DFT results

[r2SCAN] TaWC2 (P3m1), -1.2% uniaxial strain along [1-100]: DOS within ~0.2 eV of E_F = 0.571 states/eV per atom, average electron speed at the Fermi level = 3.639 10⁵ m/s, σ (uniaxial, tension positive) = -1.265 GPa
[r2SCAN] Ga₃V₃N₈ (gallium vanadium nitride) (Pm): hole effective mass (harmonic mean over directions) = 1.496 mₑ
[PBEsol] Y-Ag compound YAg (Cmcm): DOS within ~0.2 eV of E_F = 0.861 states/eV per atom, average electron speed at the Fermi level = 3.199 10⁵ m/s
[LDA] WTi₃O₈ (tungsten titanium oxide) (C2/m), (001) biaxial strain, ε = +2%: DOS within ~0.4 eV of E_F = 0.588 states/eV per atom, maximum site-projected spin moment = 0.000 μB
[PBEsol] AuAgSn8 (C222): unit cell dimension a = 6.506 Å, lattice constant b = 11.68 Å, c-axis length = 6.559 Å, mass per unit volume = 8.356 g/cc, mean nearest-neighbour distance = 2.860 Å, min. Ag–1NN distance = 2.864 Å
[PBEsol] sodium bismuth sulfide (R3̄m), external pressure of 1.5 GPa (remark: without LO-TO splitting): top zone-centre optical mode = 259 cm-1
[PBEsol] Y-Fe compound YFe₃ (R3̄m), (0001) biaxial strain, ε = +1.6%: DOS within ~0.4 eV of E_F = 1.026 states/eV per atom, spin polarization around the Fermi energy = -18.91 %, maximum site-projected spin moment = 2.246 μB; vs expt.: unstrained YFe3 (R-3m): ordered moment 1.77 μB (polycrystal, for Fe, 2 K, mean over Fe sites)
[PBEsol] Pb₂CaTa₃O₉ (lead calcium tantalum oxide) (P4/mmm): DOS within ~0.4 eV of E_F = 0.351 states/eV per atom